First-principles data

1. C5Ti8 (R-3m): PBEsol electronic density of states near the Fermi level (within about 0.4 eV) 0.507 states/eV per atom
2. ThCr2Si2-type As2BaCo2, Zn substituting for Co (Zn(Co)), 25% Zn doping: PBE electronic density of states near the Fermi level (within about 0.4 eV) 0.780 states/eV per atom, spin polarisation in the vicinity of the Fermi level -4.59 %, cell spin magnetic moment 1.911 μ_B, maximum local spin moment 0.666 μ_B
3. CNTi2 (R-3m), neutral interstitial H (H(i)), 28 atoms per supercell: LDA electronic density of states near the Fermi level (within about 0.4 eV) 0.310 states/eV per atom
4. HgKSb (P-6m2): PBE (remark: doubtful) electronic density of states near the Fermi level (within about 0.4 eV) 0.084 states/eV per atom
5. LiS2Sb (P21/m): r2SCAN electron effective mass m* 0.42 m₀
6. galena (PbS) (Fm-3m), (001) surface, 14.9 Å film: r2SCAN calculated band gap 1.08 eV; vs experimental value: bulk PbS (cubic, Fm-3m): band gap 0.41 eV (298 K)
7. ordered Ba0.25Sr0.75SnO3 (P-42m): rigid-ion Morse (force field) (remark: doubtful: the cell and its end members may not have kept one structure) enthalpy of mixing ΔH_mix from the I4/mcm end members SrSnO3 and BaSnO3 3.728 meV/atom
8. ordered LiTa0.5Nb0.5O3 (R3), neutral Ta vacancy (V(Ta)), 40 atoms per supercell: PBE cell spin magnetic moment 4.999 μ_B, maximum local spin moment 0.822 μ_B
9. ordered Sn0.5Ge0.5Se0.5Te0.5 (R3m): r2SCAN (remark: doubtful: it includes the strain energy of another functional's geometry) formation energy per atom -0.20 eV per atom
10. Ge2O6Ti (001) surface (C2), slab thickness = 11.7 Å: MACE-MPA-0+D3(BJ) (machine-learned potential) specific surface energy 0.67 J/m²
11. ZrSSe (P3m1), sheet, 2 layers: HSE06@PBE (remark: doubtful: the k-mesh, or the interpolation on it, may be too coarse) calculated minimum vertical band gap 2.239 eV
12. NiAs-type vanadium phosphide (10-10) surface (P63/mmc), slab thickness = 13.4 Å: PBEsol electronic density of states near the Fermi level (within about 0.2 eV) 0.795 states/eV per atom
13. AuVZn2 (110) surface (P4/mmm), slab thickness = 5.8 Å: PBE WF 4.57 eV
14. MnP-type ZrTe (Pnma), (010) surface, 3.7 Å film: PET-OMat-S (machine-learned potential) specific surface energy 0.67 J/m²
15. Li8Se3SO16 (P1): r2SCAN formation energy per atom -1.68 eV per atom
16. ZnCdS2 (P-4m2): B3LYP (remark: doubtful: it includes the strain energy of another functional's geometry) enthalpy of mixing ΔH_mix from the F-43m end members CdS and ZnS 18.03 meV/atom
17. beta-CdH2O2, 2D sheet, number of layers: 3: LDA energy of cleavage 0.86 J/m²
18. Ag3BrCl2 (100) surface (Immm), slab thickness = 8.0 Å: PBE electron affinity 4.61 eV
19. GaAlN2 (P3m1): RPBE atomic volume 11.4 A^3/atom
20. alpha-germanium monotelluride (11-20) surface, slab thickness = 12.7 Å: PBE calculated band gap 0.67 eV; vs experimental value: bulk GeTe (R3m): optical gap 0.5 eV
21. In2S3 (R-3c), Hg substituting for In, 1 in 12: PBE calculated largest gap near E_F 0.392 eV, calculated ε(lowest unoccupied) − ε(highest occupied) 0.000 eV; vs experimental value: undoped In2S3 (I41/amd): band gap 2.1 eV
22. O8PbS2Sr (Pmc21): PBE electron effective mass m* 1.15 m₀
23. Ag7Cu6Al (Pm), neutral Ag vacancy (next to 8 Ag, 2 Al and 2 Cu), 28-atom cell: PBEsol mean radial displacement of the defect's first coordination shell (positive outward) -0.053 angstrom, maximum host-atom displacement 0.200 angstrom
24. elemental silver (Ag) (R-3m), (10-11) surface, slab thickness = 4.9 Å: SCC-DFTB (tight binding) electronic density of states near the Fermi level (within about 0.2 eV) 0.362 states/eV per atom
25. Al2As2GaP (11-20) surface (P3m1), slab thickness = 4.0 Å: PBEsol+D3(BJ) E_vac − E_VBM 5.68 eV
26. Ni4Pt2Si3 (Amm2): SevenNet-l3i5 (machine-learned potential) Debye temperature derived from elastic moduli 279.2 K
27. ordered In0.4Ga0.6P (11-20) surface (R3m), slab thickness = 5.9 Å: PBEsol specific surface energy 0.79 J/m²
28. ordered Hf0.4Ti0.6N (001) surface (Immm), slab thickness = 15.3 Å: PBEsol WF 3.62 eV
29. Ga5InP6 (Cm): PBE+D3 calculated minimum vertical band gap 1.544 eV
30. YZnPO (R-3m), (11-20) surface, 5.8 Å film: MACE-MPA-0 (machine-learned potential) specific surface energy 0.95 J/m²
31. stannic oxide (SnO2) (P-3m1), 2D sheet, number of layers: 3: HSE06@PBE calculated minimum vertical band gap 3.764 eV; vs experimental value: bulk SnO2 (rutile, P42/mnm): band gap 3.8 eV (powder, UV-vis-NIR diffuse reflectance)
32. AgInLi2 (F-43m), neutral Li vacancy (V(Li)) (next to 4 In and 4 Li), 32 atoms per supercell: r2SCAN electronic density of states near the Fermi level (within about 0.4 eV) 0.328 states/eV per atom